* Ga4In2N4SbP (Cm): SOGGA cell volume per atom 15.7 Å3/atom
* triclinic As2OSSe (P1), (010) in-plane biaxial strain of -2.4%: DFT-LDA (remark: doubtful: it relaxed to a cell whose proportions differ from the given one's by over 8%) cell volume per atom 18.3 Å3/atom
* Cd4Zn2Se3STe2 (C2): Stillinger-Weber (force field) cell volume per atom 27.2 Å3/atom
* Mn5Hg2S6Se (Imm2): r2SCAN meta-GGA (remark: not the ground state) cell volume per atom 23.8 Å3/atom
* Ta2PtAl3 (P63/mmc): DFT (PBEsol) cell volume per atom 15.2 Å3/atom
* Be4Se3S (I4mm): HSE06+D3 cell volume per atom 18.1 Å3/atom
* AuNiAgIn (F222): vdW-DF-cx cell volume per atom 16.2 Å3/atom
* monoclinic Gd2O3 (C2/m): r2SCAN meta-GGA cell volume per atom 14.5 Å3/atom [expt.: Gd2O3 (Ia-3): volume 15.70 Å³/atom (diffraction)]
* Tl$_{2}$PBi (I-42d): DFT (PBEsol) cell volume per atom 33.1 Å3/atom
* ZnGaNO (Pmc2$_{1}$): AM05 cell volume per atom 11.7 Å3/atom
* LaGa$_{6}$ (P4/mmm): DFT (PBEsol) cell volume per atom 19.8 Å3/atom
* TiZn$_{5}$ (Cmmm): r²SCAN+SOC cell volume per atom 14.4 Å3/atom
* NbMoSi$_{4}$ (P4/mmm): r²SCAN+SOC cell volume per atom 14.0 Å3/atom
* Sc$_{3}$Pt$_{2}$Al (Immm): r²SCAN+SOC cell volume per atom 18.9 Å3/atom
* MgCd$_{4}$S$_{5}$ (R3m): DFT (PBEsol) cell volume per atom 24.3 Å3/atom
* K3H2F (Immm), at 1.5 GPa: SevenNet-l3i5 (machine-learned potential) cell volume per atom 20.4 Å3/atom